DFT results

Task: estimate the PBEsol result for Ca6Pt2Au (P-31m, no. 162).
Answer: mean atomic volume 31.3 Å3/atom

Q: What does rev-vdW-DF2 give for Ti2Pt2GaSb (I-42d, no. 122) (remark: doubtful: it includes the strain energy of another functional's geometry)?
A: The E_f is -0.81 eV atom⁻¹.

Task: estimate the HSE06 result for GaMoO4F (P4/nmm).
Answer: calculated E_g 4.63 eV

Task: estimate the optPBE-vdW result for Fe3Co4NiB4 (Cm, no. 8).
Answer: D(E) averaged from about 0.4 eV below to about 0.4 eV above E_F 0.913 states/eV per atom, degree of spin polarisation around E_F -42.83 % and largest local spin magnetic moment μ_spin 2.110 Bohr magnetons

Q: What does r²SCAN give for Te-site I (I_Te) (site 2 of 4) in AuGa5Te8 (C2, no. 5) (1/16 substitution)?
A: The calculated largest E_g near the Fermi energy is 0.346 eV and the calculated energy gap between occupied and unoccupied states is 0.000 eV.

Q: What does PBEsol give for Fe2CoNi (Pmmm) (remark: without LO-TO splitting)?
A: The highest optical phonon frequency at Γ is 313 cm^-1.

Task: estimate the PBEsol+DMFT result for Ti-site Ni (Ni_Ti) in MgAgAs-type TiPtGe (1/8 substitution).
Answer: largest long-lived d-shell local moment in the paramagnetic state 0.403 Bohr magnetons and largest unscreened (instantaneous) d-shell local moment 1.579 Bohr magnetons

Task: estimate the PBEsol result for NbW6CN6 (P3m1, no. 156).
Answer: second-order elastic constant C33 773.6 GPa, second-order elastic constant C44 142.9 GPa and ν_VRH 0.290

Q: What does optB86b-vdW give for La2Pd3AgP4 (C222)?
A: The D(E) averaged from about 0.4 eV below to about 0.4 eV above E_F is 0.348 states/eV per atom.

Q: What does HSE06 give for Cd-site Sb (Sb_Cd) (site 3 of 3) in ordered CdS0.25Te0.75 (Pmn2_1, no. 31) (1/16 substitution)?
A: The calculated largest E_g near the Fermi energy is 0.744 eV, the calculated energy gap between occupied and unoccupied states is 0.690 eV, the total spin magnetic moment of the cell is 1 Bohr magnetons and the largest local spin magnetic moment μ_spin is 0.384 Bohr magnetons.

Q: What does PBEsol give for Ni-site Fe (Fe_Ni) in NiMn2Te4 (I4_1/amd, no. 141) (1/4 substitution) (remark: doubtful)?
A: The D(E) averaged from about 0.4 eV below to about 0.4 eV above E_F is 0.693 states/eV per atom, the degree of spin polarisation around E_F is -4.27 %, the total spin magnetic moment of the cell is 19.17 Bohr magnetons and the largest local spin magnetic moment μ_spin is 2.988 Bohr magnetons.

Task: estimate the optPBE-vdW result for MnAgZn (P4/nmm, no. 129) (remark: doubtful: it includes the strain energy of another functional's geometry).
Answer: E_f 0.03 eV atom⁻¹

Q: What does r2SCANh give for InAl2GaAs2Sb2 (Cm) (remark: doubtful: it includes the strain energy of another functional's geometry)?
A: The mixing enthalpy with respect to Cm InAl3As2Sb2 and Cm InGa3As2Sb2 is -9.005 meV per atom.

Task: estimate the HSE06 result for Ni substituting for Au (next to 7 In and 1 Sb) in Au3In4Sb2 (P3m1) (1 in 12).
Answer: D(E) averaged from about 0.4 eV below to about 0.4 eV above E_F 0.302 states/eV per atom

Q: What does HSE06 give for Sc4Sb3AsO12 (R3m, no. 160) (remark: doubtful)?
A: The hole eff. mass (directional harmonic avg.) is 2.437 m0.

Q: What does HSE06 give for Mg2Cd4Hg2AsTe7 (P1, no. 1) (well-separated dopants)?
A: The calculated largest E_g near the Fermi energy is 1.358 eV and the calculated energy gap between occupied and unoccupied states is 0.000 eV.

Q: What does GAM give for a (110)-oriented surface of Ru2Rh2NiAl5 (P4mm, no. 99) (film thickness 8.4 Å)?
A: The work function is 4.64 eV.

Task: estimate the r²SCAN result for O-site C (C_O) in karelianite (V2O3) (1/24 substitution).
Answer: unit-cell edge length a 4.973 angstrom, c 13.99 angstrom, avg. dopant–NN distance (4 neighbors) 1.960 angstrom and relative change in volume per atom -0.235 %

Q: What does r²SCAN give for a (11-20)-oriented surface of LaMnSbO6 (P312, no. 149) (film thickness 10.2 Å)?
A: The ionization potential (IP) is 6.35 eV.

Q: What does HSE06 give for O substituting for N (next to 5 Sc and 1 Y) in Y2Sc3In2N7 (I4mm) (7.14% O)?
A: The calculated energy gap between occupied and unoccupied states is 0.000 eV.

Task: estimate the r2SCAN+D3(BJ) result for an isolated sheet of ScSbSe2Te (Cm, no. 8) (number of layers: 2) (remark: doubtful: the gap is so narrow that the bands may be inverted).
Answer: electron band mass 0.35 m0

Q: What does PBEsol give for Ca2Mn2VO8 (C2, no. 5)?
A: The mean atomic volume is 11.5 Å3/atom.

Task: estimate the RS-DDH result for neutral antisite Cu on the Mg sublattice (Cu_Mg) in KMgCuS2 (P2/c, no. 13) (40-atom supercell).
Answer: calculated energy gap between occupied and unoccupied states 2.148 eV, total spin magnetic moment of the cell 1 Bohr magnetons and largest local spin magnetic moment μ_spin 0.432 Bohr magnetons

Task: estimate the MS1 result for Ta-site Bi (Bi_Ta) (site 1 of 2) in Ta2TiSiC4 (P3m1, no. 156) (1/8 substitution) (remark: doubtful: it includes the strain energy of another functional's geometry).
Answer: ΔE_sub 4.01 eV

Task: estimate the PBEsol result for Pd-site Ag (Ag_Pd) (next to 6 Cd and 3 Gd) in GdPdCd (P31m, no. 157) (1/9 substitution).
Answer: unit-cell edge length a 7.570 angstrom, c 3.882 angstrom, avg. dopant–NN distance (9 neighbors) 2.888 angstrom and relative change in volume per atom 0.571 %

Q: What does PBEsol give for P substituting for Se in stannite Cu2CdGeSe4 (I-42m) (1 in 16)?
A: The ΔE_sub is 0.78 eV.

Task: estimate the r2SCAN+D3(BJ) result for the (0001) surface of hcp Ba (P63/mmc) (14.2 Å film).
Answer: surface energy σ 0.38 J m⁻²

Task: estimate the PBEsol+D3(BJ) result for Cs2NaLaBr4Cl2 (I4/mmm) (remark: doubtful: the cell and its end members may not have kept one structure).
Answer: mixing enthalpy with respect to I4/mmm Cs2NaLaCl6 and I4/mmm Cs2NaLaBr6 1.119 meV per atom

Q: What does HISS give for ordered LiBa0.5Sr0.5Sb (P-3m1, no. 164)?
A: The calculated minimum vertical band gap is 1.742 eV and the hole eff. mass (directional harmonic avg.) is 0.229 m0.

Q: What does LDA give for a (11-20)-oriented surface of MoAs (P-6m2, no. 187) (film thickness 5.0 Å) (remark: doubtful: it includes the strain energy of another functional's geometry)?
A: The surface energy σ is 1.82 J m⁻².

Q: What does HSE06 give for ordered CdS0.5Te0.5 (I-42d, no. 122)?
A: The unit-cell edge length a is 6.228 angstrom and the c is 12.38 angstrom.

Experimentally, Bi2CuO4 (P4/ncc) has an ordered moment of 0.93 μB (for Cu, 1.5 K, neutron powder diffraction).
Task: estimate the BEEF-vdW result for Bi2CuO4 (P4/ncc, no. 130) (remark: not the ground state).
Answer: largest local spin magnetic moment μ_spin 0.539 Bohr magnetons